{"formula": "AlBAs2", "sg": "Pmn21, #31", "xc": "r2SCAN", "highest zone-centre vibration of the computed cell [cm⁻¹]": 607.1}
{"formula": "InAl2AsP2", "sg": "P3m1, #156", "xc": "r2SCAN", "electron effective mass [m_e]": 0.34}
{"formula": "NiCu2Sn", "sg": "Amm2, #38", "case": "keeping the AgCu2Sn lattice", "xc": "AM05", "density of states within about 0.2 eV of the Fermi level [states/eV per atom]": 0.557}
{"formula": "CaYPS", "sg": "R3m, #160", "xc": "HLE16", "hole mass (harmonic mean over directions) [m_e]": 0.620}
{"formula": "hcp ruthenium", "sg": "P63/mmc, #194", "observed": "volume 13.55 Å³/atom (diffraction)", "xc": "vdW-DF3-opt2", "volume [Å³/atom]": 13.5}
{"formula": "HfNb2Te6", "sg": "P-31m", "xc": "HSE06+D3(BJ)", "remark": "without LO-TO splitting", "highest zone-center phonon [cm-1]": 258}
{"formula": "SnTi3S8", "sg": "C2/m, #12", "xc": "r2SCAN+D3(BJ)", "density [g/cm³]": 3.552, "mean distance to the nearest neighbour [Å]": 2.442, "lattice constant a [Å]": 23.78, "lattice constant b [Å]": 3.474, "lattice constant c [Å]": 6.059, "β of the conventional cell [°]": 104.3}
{"formula": "KAlSe2", "sg": "I-42d, #122", "xc": "PBEsol", "remark": "without LO-TO splitting", "highest zone-center phonon [cm-1]": 375}
{"formula": "K2MoCl4Br2", "sg": "I4/mmm, #139", "xc": "PBEsol", "magnetic moment [μB/atom]": 0.22}
{"formula": "ZrMoSi2", "sg": "Pmm2", "xc": "PBEsol", "bulk modulus [GPa]": 160}
{"formula": "KPN2", "sg": "Fd-3m", "case": "on the lattice of RbPN2", "xc": "PBEsol", "remark": "without LO-TO splitting", "highest zone-center phonon [cm-1]": 1277}
{"formula": "Ga5As4Sb", "sg": "I-4m2, #119", "xc": "PBEsol", "shear modulus (Hill average) [GPa]": 39.80, "Young's modulus (Hill average) [GPa]": 99.16, "elastic constant C11 [GPa]": 125.6, "elastic constant C12 [GPa]": 23.18, "elastic constant C13 [GPa]": 46.29, "elastic constant C33 [GPa]": 101.9}